Task: estimate the RS-DDH result for YScSe2O6F2 in Pm.
Answer: computed band gap 6.40 eV

Q: What does PBE0+SOC give for Li2SiSeO6 in R3 (at the lattice parameters of Li2SiTeO6)?
A: The computed band gap is 5.44 eV.

Task: estimate the r²SCAN+D3(BJ) result for Cs2AuSb in Cmcm.
Answer: computed band gap 1.29 eV

Task: estimate the RS-DDH result for thallous nitrite in P3121 (+1.2% isotropic strain within the (0001) plane).
Answer: computed band gap 3.90 eV

Q: What does DFT-PBEsol give for PdRu5Ge3 in Amm2?
A: The computed band gap is 0.00 eV.

Q: What does DFT-HSE06 give for Fe5CoRh2 in I4/mmm (under biaxial strain of -2.25% in the (001) plane, other dimensions fixed)?
A: The computed band gap is 0.00 eV.

Task: estimate the r²SCAN-L result for Sc2SbSe in R-3m (-1.2% biaxial strain in the (11-20) plane).
Answer: computed band gap 0.00 eV

Q: What does GFN1-xTB (tight binding) give for niobium trisulphide-I in P-1 (remark: doubtful)?
A: The computed band gap is 0.39 eV.
As measured, NbS3 (P-1) has a band gap of 1.0 eV (photoconduction edge).